DFT results

crystal  symmetry  case  method  remark  volume [Å³ per atom]  measured
Mg3Y6Cu2Ni  Cmmm  -0.5% biaxial strain in the (010) plane  HSE06  -  24.3  -
orthorhombic BaSrO₄ (barium strontium oxide)  Cmmm, orthorhombic  biaxial ε∥ = +1%, (100) plane  r2SCAN  -  15.6  -
tetragonal In₄GaP₄As  I4̄m2, tetragonal  at p = 2 GPa  r²SCAN+D3(BJ)-ATM  -  24.2  -
orthorhombic Ti₂Zn₂Sn intermetallic  Cmmm, orthorhombic  -  HSE06  -  16.6  -
tetragonal TaIr₅Al₄ intermetallic  P4/mmm, tetragonal  -  r2SCAN  -  13.9  -
rhombohedral V₃Mo₂ intermetallic  R3̄m, rhombohedral  -2.25% strain applied along the [0001] axis  PBEsol  -  13.8  -
orthorhombic CaMo₂O₄ (calcium molybdenum oxide)  Cmcm, orthorhombic  -  PET-OMat-S (machine-learned potential)  doubtful: it relaxed to a cell whose proportions differ from the given one's by over 8%  12.7  -
rhombohedral CdGeN₂ (cadmium germanium nitride)  R3̄m, rhombohedral  -  AM05  -  16.2  -
monoclinic NaSbO₂ (sodium antimonite)  C2/c, monoclinic  -  r2SCAN  -  15.5  -
rhombohedral IrAlF₆ (iridium aluminum fluoride)  R3̄, rhombohedral  -  HISS  -  11.8  -
monoclinic Mg₂CdTeSe₂  P2₁, monoclinic  -  optB88-vdW  -  29.7  -
SbO2At  Cmcm  -  r²SCAN+D3(BJ)  -  20.2  -
Ta2RuAl3  P63/mmc  -  r2SCAN  -  15.3  -
monoclinic ScGaN₂ (scandium gallium nitride)  Cm, monoclinic  -  PET-MAD-S 1.6 (machine-learned potential)  -  12.5  -
In2AlGaSe4  I-42m  -  HISS  -  25.9  -
orthorhombic Sn₂CP₄  Aea2, orthorhombic  -  r2SCAN  -  25.9  -
tetragonal HfTiHg intermetallic  P4/nmm, tetragonal  -  MS-PBEl  -  19.8  -
tetragonal YRh₂NiB (yttrium rhodium nickel boride)  P4/mmm, tetragonal  +2% strain applied along the [100] axis  PBEsol  -  13.8  -
orthorhombic TiMoPtNi intermetallic  Pmmm, orthorhombic  -  PET-OMat-S (machine-learned potential)  -  14.3  -
hexagonal Cd₂MnS₃ (cadmium manganese sulfide)  P6₃mc, hexagonal  -  HSE06  not the ground state  24.6  -
tetragonal La₂RuAgC (lanthanum ruthenium silver carbide)  P4/mmm, tetragonal  -  PBEsol  -  21.6  -
BeCu2  I4/mmm  -  AM05  -  10.1  -
monoclinic Hf₂NiS₄ (hafnium nickel sulfide)  Cm, monoclinic  -  PBEsol  -  18.3  -
orthorhombic NbPS  Immm, orthorhombic  -  HISS  -  15.9  volume 16.08 Å³/atom (diffraction)